DFT results

Q: What does PBEsol give for cadmium platinum chloride (CdPtCl$_6$) (space group #148)?
A: The E$_f$ is -0.71 eV atom⁻¹.

Q: What does PBE give for the Hf-Zr-In compound HfZrIn (space group #46) (remark: doubtful: it includes the strain energy of another functional's geometry)?
A: The E$_f$ is -0.04 eV atom⁻¹.

Task: estimate the PET-OMAD-S (machine-learned potential) result for the Y-Bi compound Y$_5$Bi$_3$ (space group #193).
Answer: E$_f$ -0.81 eV atom⁻¹

Q: What does LDA give for rock-salt barium sulfide?
A: The E$_f$ is -2.25 eV atom⁻¹.
In experiments on it, the formation enthalpy is -460 kJ/mol (298 K).

Q: What does MACE-MPA-0 (machine-learned potential) give for the Fe-Co-Pt compound Fe$_5$Co$_2$Pt$_3$ (space group #123)?
A: The E$_f$ is -0.12 eV atom⁻¹.

Task: estimate the r2SCAN result for gallium aluminum nitride (GaAlN$_2$) (space group #156).
Answer: E$_f$ -1.18 eV atom⁻¹

Task: estimate the PBEsol result for hafnium cobalt vanadium silicide (HfCoVSi$_2$) (space group #119).
Answer: E$_f$ -0.56 eV atom⁻¹

Q: What does MACE-MPA-0 (machine-learned potential) give for the Mg-Al compound MgAl (space group #166)?
A: The E$_f$ is 0.03 eV atom⁻¹.

Q: What does PET-OMat-S (machine-learned potential) give for titanium tantalum niobium carbide (TiTa$_3$Nb$_2$C$_3$) (space group #8)?
A: The E$_f$ is -0.60 eV atom⁻¹.

Task: estimate the optB88-vdW result for V$_2$Ta$_2$CN$_3$ (space group #156) (remark: doubtful: it includes the strain energy of another functional's geometry).
Answer: E$_f$ -1.03 eV atom⁻¹

Q: What does PBE give for lead zirconium telluride (PbZrTe$_3$) (space group #194)?
A: The E$_f$ is -0.38 eV atom⁻¹.

Task: estimate the SCAN result for Cu$_2$ZnSnS$_4$ (CZTS) (space group #121) (remark: doubtful: it includes the strain energy of another functional's geometry).
Answer: E$_f$ -0.56 eV atom⁻¹
Experimentally, Cu2ZnSnS4 (I-4) has a formation enthalpy of -467.6 kJ/mol.

Q: What does PBE give for GeScSbS$_4$ (space group #160) (remark: doubtful: it includes the strain energy of another functional's geometry)?
A: The E$_f$ is -0.77 eV atom⁻¹.

Task: estimate the PBE result for the Sr-Co-Zn-Al compound SrCoZn$_2$Al$_2$ (space group #51).
Answer: E$_f$ -0.25 eV atom⁻¹

Q: What does r²SCAN+rVV10 give for ScInN2 (space group I41/amd) (remark: doubtful: it includes the strain energy of another functional's geometry)?
A: The E$_f$ is -1.12 eV atom⁻¹.

Task: estimate the PBE result for SnSi$_3$O$_8$ (space group #160) (remark: doubtful: it includes the strain energy of another functional's geometry).
Answer: E$_f$ -2.35 eV atom⁻¹

Q: What does PET-MAD-S 1.6 (machine-learned potential) give for Au$_4$NF (space group #215)?
A: The E$_f$ is 0.37 eV atom⁻¹.

Q: What does optB86b-vdW give for tin cadmium telluride (SnCdTe$_2$) (space group #166) (remark: doubtful: it includes the strain energy of another functional's geometry)?
A: The E$_f$ is -0.29 eV atom⁻¹.

Q: What does r2SCAN give for ZrSi$_4$C$_2$Ge$_3$ (space group #160) (remark: doubtful: it includes the strain energy of another functional's geometry)?
A: The E$_f$ is 0.25 eV atom⁻¹.

Task: estimate the r2SCAN result for the Eu-Cr-Mn-Bi compound Eu$_2$CrMnBi$_4$ (space group #44).
Answer: E$_f$ -0.55 eV atom⁻¹

Q: What does PBEsol give for cubic perovskite lanthanum scandate?
A: The E$_f$ is -3.44 eV atom⁻¹.

Task: estimate the PET-MAD-S 1.6 (machine-learned potential) result for titanium tantalum aluminum carbide (Ti$_3$Ta$_3$Al$_2$C$_4$) (space group #164).
Answer: E$_f$ -0.83 eV atom⁻¹

Task: estimate the PBE result for Y2PdInGe4 (space group P4/mmm).
Answer: E$_f$ -0.51 eV atom⁻¹

Task: estimate the PBE result for YScO$_3$ (yttrium scandate) (space group #221).
Answer: E$_f$ -3.07 eV atom⁻¹

Q: What does LDA give for LiCS$_2$ (space group #14)?
A: The E$_f$ is -0.48 eV atom⁻¹.

Task: estimate the SCAN result for LaBiAl2O6 (space group P-3m1) (remark: doubtful: it includes the strain energy of another functional's geometry).
Answer: E$_f$ -2.74 eV atom⁻¹

Task: estimate the PBE result for PbGe$_3$SSe$_3$ (space group #160).
Answer: E$_f$ -0.28 eV atom⁻¹

Task: estimate the LDA result for barium titanium niobium oxide (Ba$_2$TiNbO$_6$) (space group #123) (remark: doubtful: it includes the strain energy of another functional's geometry).
Answer: E$_f$ -3.43 eV atom⁻¹

Task: estimate the PET-OMAD-S (machine-learned potential) result for V$_3$CB$_2$ (space group #38).
Answer: E$_f$ -0.37 eV atom⁻¹

Task: estimate the r²SCAN+D3(BJ) result for In$_4$SeS$_3$ (space group #6) (remark: doubtful: it includes the strain energy of another functional's geometry).
Answer: E$_f$ -0.74 eV atom⁻¹

Q: What does MACE-MPA-0 (machine-learned potential) give for ZnSiS$_3$ (space group #161)?
A: The E$_f$ is -0.38 eV atom⁻¹.

Q: What does LDA give for NaLaZr2O6 (space group Fm-3m)?
A: The E$_f$ is -3.36 eV atom⁻¹.